When triclinic BaPdI4O12 (P1, triclinic) is calculated with HSE06 hybrid DFT, the calculated lowest direct bandgap is 3.92 eV, the calculated energy gap including spin-orbit interaction is 3.78 eV and the calculated minimum vertical band gap in the presence of SOC is 3.81 eV. Experimentally, BaPdI4O12 (P1) has a band gap of 1.97 eV (UV-vis diffuse reflectance).

When monoclinic C7H12O6 (P21, monoclinic) is calculated with HSE06 hybrid DFT, the calculated lowest direct bandgap is 5.88 eV and the calculated energy gap including spin-orbit interaction is 5.79 eV.

When monoclinic NbGaSr4O8 (P21/c, monoclinic) is calculated with r2SCAN meta-GGA, the calculated lowest direct bandgap is 3.73 eV.

When SrTa2O6 (P-31m) is calculated with HSE06 hybrid DFT, the calculated lowest direct bandgap is 6.06 eV, the calculated energy gap including spin-orbit interaction is 6.01 eV and the calculated minimum vertical band gap in the presence of SOC is 6.04 eV. As measured, SrTa2O6 (Pnma) has a band gap of 4.4 eV (powder, diffuse-reflection absorption spectroscopy). As measured, SrTa2O6 (orthorhombic, Pnma) has a band gap of 4.4 eV.

When Tl2PdI2Cl2 (Pmm2) is calculated with HSE06 hybrid DFT, the calculated lowest direct bandgap is 1.89 eV, the calculated energy gap including spin-orbit interaction is 1.42 eV and the calculated minimum vertical band gap in the presence of SOC is 1.66 eV.

When CsFeI4 (P21/c) is calculated with HSE06 hybrid DFT, the calculated lowest direct bandgap is 2.22 eV and the calculated energy gap including spin-orbit interaction is 2.08 eV.

We ran HSE06 hybrid DFT on monoclinic AuAgBr4 (C2/c, monoclinic) and found that its calculated lowest direct bandgap is 1.19 eV, its calculated energy gap including spin-orbit interaction is 1.21 eV and its calculated minimum vertical band gap in the presence of SOC is 1.21 eV.

We ran HSE06 hybrid DFT on tetragonal SnBaRb2O4 (I-4, tetragonal) and found that its calculated lowest direct bandgap is 4.05 eV, its calculated energy gap including spin-orbit interaction is 3.92 eV and its calculated minimum vertical band gap in the presence of SOC is 4.02 eV.